Calculated properties

compound, space group, measured, functional, cell volume per atom [Å³/atom]
TiOF, Pmn21, -, r²SCAN, 11.6
FeF4, P-421m, -, r2SCAN+U, 12.4
LaBN2, R-3c, LaBN2 (P-1): volume = 12.64 Å³/atom (diffraction), r2SCANh, 13.0
Mg9Bi8, R3m, -, r2SCAN+rVV10, 29.1